Simulation summary

[DFT-r2SCAN] Ir2EuSi2 in I4/mmm, tetragonal: volume = 17.1 Å^3/atom [experimental value: volume 16.78 Å³/atom (diffraction)]
[DFT-r2SCAN] Re2Hf6C7 in P-3m1, trigonal, no spin: theoretical density = 13.73 g/cm^3, cohesive energy E_c = 7.87 eV atom⁻¹, DOS at the Fermi level = 0.25 per eV per atom
[r²SCAN linear response, Monte Carlo] TiFeCsO4 in P321, trigonal, transition: Néel: Néel temperature from linear-response theory = 543 K
[DFT-r2SCAN] Zn4Au3Ir in I4/mmm, tetragonal: theoretical density = 14.44 g/cm^3, E_compound − E_competing phases = 3 meV/atom, cohesive energy E_c = 3.14 eV atom⁻¹, DOS at the Fermi level = 0.26 per eV per atom
[DFT-r2SCAN] Nb3Ba2O9 in P-3m1, trigonal: theoretical density = 5.89 g/cm^3, E_compound − E_competing phases = 20 meV/atom, cohesive energy E_c = 6.60 eV atom⁻¹, DOS at the Fermi level = 0.18 per eV per atom
[r²SCAN+U] MnB2O4 in Ama2: maximum on-site magnetic moment = 4.27 μ_B, J_s = 0.00 T, E(lowest non-FM order) − E(FM) = -7 meV per magnetic atom
[PBE+U] VMgLiF7 in C222_1, orthorhombic: volume = 11.7 Å^3/atom
[PBEsol, Reuss's bound at 300 K] CuLi5S3 in P3m1, trigonal: Reuss-averaged bulk modulus at 300 K (PBEsol) = 46 GPa
[DFT-PBE] Mg3Y in R-3m, rhombohedral: E_compound − E_competing phases = 13 meV/atom, DOS at the Fermi level = 0.92 per eV per atom
[PET-OMat corrected by r²SCAN] PtSm2BaO5 in P4/mbm, tetragonal: magnitude of the average coefficient of linear thermal expansion between 300 and 1200 K = 12.8 ppm/K, difference between the highest and lowest linear thermal expansion coefficients along the crystallographic axes over 300–1200 K, from molecular dynamics with a DFT-corrected machine-learning potential = 10.5 ppm/K
[DFT-r2SCAN] Fe11Co3Sn2 in Pm-3m: volume = 12.8 Å^3/atom
[DFT-r2SCAN] V3GeC in Cmcm: theoretical density = 6.63 g/cm^3, E_compound − E_competing phases = -16 meV/atom, cohesive energy E_c = 5.64 eV atom⁻¹, DOS at the Fermi level = 0.55 per eV per atom
[DFT (LDA)] CrSe in P4/nmm, tetragonal: volume = 17.5 Å^3/atom [experimental value: CrSe (P63/mmc): volume 17.97 Å³/atom (diffraction)]
[DFT-r2SCAN] Mo2FeCsO8 in P-3m1, trigonal: volume = 18.9 Å^3/atom
[HSEsol] AlSiTe3 in P-31m, trigonal: magnetic moment per atom = 0.00 μB/atom
[r²SCAN+rVV10] Pb2ZrTiO6 in P4mm: theoretical density = 7.95 g/cm^3, E_compound − E_competing phases = 18 meV/atom, cohesive energy E_c = 6.10 eV atom⁻¹
[DFT-r2SCAN] TiLi4O4 in Cmcm, orthorhombic: ΔH_f = -2.58 eV atom⁻¹
[r²SCAN+D4] P3N3Br4Cl4 in Cm, monoclinic: ΔH_f = -0.53 eV atom⁻¹
[DFT-HSE06] CaSiF6 in Fm-3m: theoretical energy band gap = 9.72 eV
[DFT-r2SCAN] Rb2PdAs2 in Cmcm: volume = 31.0 Å^3/atom
[DFT-PBEsol] VLiAs in P4/nmm, tetragonal: ΔH_f = -0.58 eV atom⁻¹
[DFT-PBE] SnP3 in R-3m, rhombohedral: volume = 21.7 Å^3/atom [experimental value: volume 20.65 Å³/atom (diffraction)]
[DFT-PBE] MnCs2Se2 in Ibam, orthorhombic: ΔH_f = -0.98 eV atom⁻¹
[DFT-r2SCAN] CuMn2Li5P4 in I-4, tetragonal: ΔH_f = -0.62 eV atom⁻¹